Calculated properties

Calculations on Ag<sub>2</sub>GaAlO<sub>4</sub> (P-3m1) with PBEsol yield a bulk modulus B<sub>0</sub> of 163 GPa.
Calculations on YAl<sub>3</sub>N<sub>4</sub> (P3m1) (on the lattice of InAl3N4) with HSE06 yield a theoretical VBM–CBM gap of 3.5 eV.
With LDA, we obtain for GeSb2Se4 (I-4m2) a formation energy of -0.2 eV per atom.
Calculations on Al<sub>3</sub>P<sub>2</sub>As (P3m1) (+1% uniaxial strain along [0001], other dimensions held) with HSE06@PBE yield a theoretical minimum vertical band gap of 2.578 eV.
With GFN1-xTB (tight binding), we obtain for GeSi11 (Pmm2) (remark: without LO-TO splitting) a maximum zone-center phonon frequency (no LO-TO splitting) of 441 cm⁻¹.
With LDA, we obtain for FeCoPt (C2/m) (+1% biaxial strain in the (100) plane) a V/N of 12 Å^3/atom.
With r²SCAN, we obtain for Li<sub>2</sub>NaPb (Fm-3m) a V/N of 21 Å^3/atom.
Calculations on cubic perovskite YAlO3 (Pm-3m) (at 2.5 GPa) with r²SCAN yield an a of 3.668 angstrom, a density of 5.516 g/cm3, a nearest-neighbor distance averaged over all atoms of 1.986 angstrom, a shortest Y nearest-neighbour distance of 2.593 angstrom, a distance from yttrium to the furthest atom in its first coordination sphere of 2.593 angstrom and a ΔV/V<sub>0</sub> of -1.082 %. When YAlO3 (Pnma) at ambient pressure is measured, the density is 5.37 g/cm³ (298 K, Ce-activated).
With Stillinger-Weber (force field), we obtain for zinc-blende ZnSe (F-43m) a V/N of 23 Å^3/atom. Experiment gives it a volume of 22.76 Å³/atom (diffraction).
Calculations on ScBN<sub>2</sub> (P3m1) with WC (remark: doubtful) yield a m<sub>e</sub>* of 0.91 m0.
With revPBE, we obtain for VNiSi (F-43m) an electronic DOS in a window of about ±0.2 eV centered on the Fermi energy of 1.301 states/eV per atom, a Fermi velocity averaged over the Fermi surface of 1.427 10⁵ m/s, a spin polarization ratio near the Fermi energy of 80.94 % and a max. atomic spin moment m<sub>s</sub> of 0.737 Bohr magnetons.
Calculations on Hf4S7Se (R3m) with PET-MAD-S 1.6 (machine-learned potential) yield a V/N of 23 Å^3/atom.